Na₂GeO₃ (space group Cmc2₁, No. 36) | DFT (r2SCAN) | electronic permittivity: 2.58 | lowest optical vibration at Γ: 138 cm⁻¹ | highest vibration at Γ, with the longitudinal shift: 857 cm⁻¹ | lowest polar vibration: 178 cm⁻¹ | static birefringence: 0.56
K2LiYF6 (space group Fm-3m) | hybrid DFT (HSE06) | net moment: 0.00 μB/atom
Cu₃AuB₄Se₈ (space group P-4, No. 81) | DFT (r2SCAN) | net moment: 0.00 μB/atom
rhombohedral K₂Sn₂O₃ | DFT (r2SCAN) | density-of-states mass of the electrons: 0.85 mₑ | electron mass in the lightest direction: 0.43 mₑ | electron mass in the heaviest direction: 0.63 mₑ | electrons' distance to the next band at their edge: 0.00 eV | density-of-states mass of the holes: 0.25 mₑ | hole mass in the lightest direction: 0.21 mₑ
LiCu₅Be(BF₄)F₁₂ (space group P1, No. 1) | r2SCAN+rVV10 | largest atomic moment: 0.76 μB | magnetisation: 0.00 T | lead of parallel spins over the best other order: -10.6 meV per magnetic atom
NaCaNbS₄ (space group Pnma, No. 62) | DFT (r2SCAN) | energy of formation: -1.54 eV/atom
K2LaO(AsO4) (space group Ima2) | DFT (r2SCAN) | energy of formation: -2.32 eV/atom
ScTi₃CN₃ (space group Pm-3m, No. 221) | DFT (r2SCAN) | phonon-limited resistivity at 300 K: 16.2 μΩ cm
α-MgCl2 (space group R-3m) | DFT (r2SCAN) | density-of-states mass of the electrons: 0.39 mₑ | electron mass in the lightest direction: 0.36 mₑ | electron mass in the heaviest direction: 0.45 mₑ | electrons' distance to the next band at their edge: 1.35 eV | density-of-states mass of the holes in r2SCAN: 3.04 mₑ | hole mass in the lightest direction: 0.67 mₑ
hexagonal Sb₂Te (space group P-3m1, No. 164) | DFT (r2SCAN) | width of the hyperbolic range of photon energy: 0.00 eV | chroma C*: 4 | lightness L*: 86 | redness a*: 1 | yellowness b*: -3 | share of sunlight that a flat surface absorbs: 36 %
CsUVO6 (space group P21/c) | r2SCAN+rVV10 | lowest optical vibration: 45 cm⁻¹ | highest vibration at Γ, with the longitudinal shift: 1027 cm⁻¹
RbHS (space group P21/m) | DD-r2SCANH with spin-orbit coupling | calculated band gap: 6.03 eV
Ti3PtN (space group P4/mbm) | r2SCAN+rVV10 | highest plasma frequency: 3.61 eV | ratio of the highest to the middle plasma frequency: 1.3
MoB₂ (space group Pmmn, No. 59) | DFT (r2SCAN) | calculated band gap: 0.00 eV; vs experiment: MoB2 (hexagonal, P6/mmm): band gap 0 eV (metallic, no gap)
LuAgPb (space group F-43m, No. 216) | DFT (PBEsol) | logarithmic mean energy of the phonons that couple: 9.0 meV | product of λ and the phonons' mean square energy: 12 meV²
Cd₂SiO₄ (space group Fddd, No. 70) | DFT (r2SCAN) | volume: 12.5 Å³/atom
BiAsTe₂Se (space group R3m, No. 160) | hybrid DFT (HSE06) | calculated band gap: 0.89 eV
K₂HgO₂ (space group I4/mmm, No. 139) | r2SCAN+rVV10 (remark: without LO-TO splitting) | top optical phonon: 626 cm-1
Li₃Br₃(ClO₂)₂ (space group P2, No. 3) | r2SCAN+rVV10 | energy of formation: -0.79 eV/atom
anti-Th3P4-type La₄Sb₃ | DFT (PBEsol) | energy of formation: -1.15 eV/atom; vs experiment: formation enthalpy -832.1 kJ/mol (300 K, direct-reaction isoperibol calorimetry)
LiSr₃SbO₆ (space group R-3c, No. 167) | DFT (r2SCAN) | volume: 14.1 Å³/atom
Sr₂CoTaO₆ (space group Fm-3m, No. 225) | r2SCAN+U | calculated least direct gap: 2.59 eV
Al₂O₃ (space group Cmc2₁, No. 36) | a calculation of effective masses (r2SCAN on HSE06's structure, without spin-orbit coupling) | hole mass in the lightest direction: 3.04 mₑ | hole mass in the heaviest direction: 8.85 mₑ | holes' distance to the next band at their edge: 0.11 eV | electrons' least distance to the next band, among the states near their edge: 4.32 eV | holes' least distance to the next band, among the states near their edge: 0.00 eV
RbSbB₆O₁₂ (space group R-3, No. 148) | r2SCAN+rVV10 | energy of formation: -2.39 eV/atom
BaSiS₃ (space group P-1, No. 2) | DFT (r2SCAN) | energy of formation: -1.55 eV/atom
PbIn2S4 (space group Pnma) | DFT (r2SCAN) | volume: 22.6 Å³/atom; vs experiment: volume 22.13 Å³/atom (diffraction)
Ti₇Rh₉ (space group Cmm2, No. 35) | DFT (r2SCAN) | root-mean-square Fermi velocity: 2.59 10⁵ m/s
Si₂O₃Te (space group Ima2, No. 46) | DFT (r2SCAN) | net moment: 0.00 μB/atom
CaZn₂N₂ (space group P-3m1, No. 164) | DFT (r2SCAN) | electronic permittivity by r2SCAN: 6.97
CsWO₂(AsO₄) (space group Fddd, No. 70) | DFT (r2SCAN) | electronic permittivity by r2SCAN: 3.14
SrPtSi (space group P2₁3, No. 198) | DFT (r2SCAN) | energy of formation: -1.09 eV/atom
K₃SbTe₄ (space group I-43m, No. 217) | r2SCAN+rVV10 | density: 4.15 g/cm³ | energy above competing phases: 20 meV/atom | cohesive energy: 2.76 eV/atom